Simulation summary

crystal & space group & system & lab value & method & computed band-gap energy [eV] \\
\hline
indium sulfide (In$_2$S$_3$) & Cm & - & In2S3 (β, I41/amd): band gap = 2.1 eV (indirect) & LDA & 0.65 \\
Hf$_2$Ge & I4/mcm & +0.5% strain applied along the [001] axis & unstrained Hf2Ge (I4/mcm): band gap = 0 eV (metallic, no gap) & HSE06 & 0.00 \\
Co$_3$GeTe$_2$ & P6$_3$/mmc & - & - & PBEsol+DMFT & 0.00 \\
Co$_3$Sn$_4$ & R$\bar{3}$m & - & - & PBEsol & 0.00 \\
Sn4Se3Te & Pm & - & - & HLE17 & 0.88 \\
WPd3 & P4/mmm & - & - & r²SCAN & 0.00 \\
C$_5$H$_3$ClN$_2$O$_2$ & P1 & - & - & HSE06+D3(BJ) & 3.68 \\
CuFeAg2P2O8 & P-4 & in the Ag2FeCuAs2O8 lattice & - & PBEsol+DMFT & 2.44 \\
Ga$_2$Al$_3$BAs$_6$ & Cm & (010) biaxial strain, ε$_∥$ = +2.4%, ε$_⊥$ = 0 & - & M08-SO & 3.28 \\
Pb$_2$AlBiO$_6$ & Fm$\bar{3}$m & keeping the Ba$_2$AlBiO$_6$ lattice & - & SOGGA & 0.00 \\
Mg$_2$Sc$_2$Cu & I4/mmm & - & - & PBEsol+SOC & 0.00 \\
YZrTiNi9 & R3m & - & - & r²SCAN & 0.00 \\
ordered In$_{0.5}$Ga$_{0.5}$P & R3m & R3m ordering, 25% unlike pairs & In0.5Ga0.5P (phase not stated): band gap = 1.8 eV & HSE06 & 1.61 \\
TiNiGeSi & Pmn2$_1$ & - & - & optPBE-vdW & 0.00 \\
HfTa4W5 & P4/mmm & +3.6% shear strain between [100] and [001] & - & PBEsol & 0.00 \\
NaLi3Au4Br8 & R-3m & +2.4% biaxial strain in the (0001) plane & - & OFR2 & 2.89 \\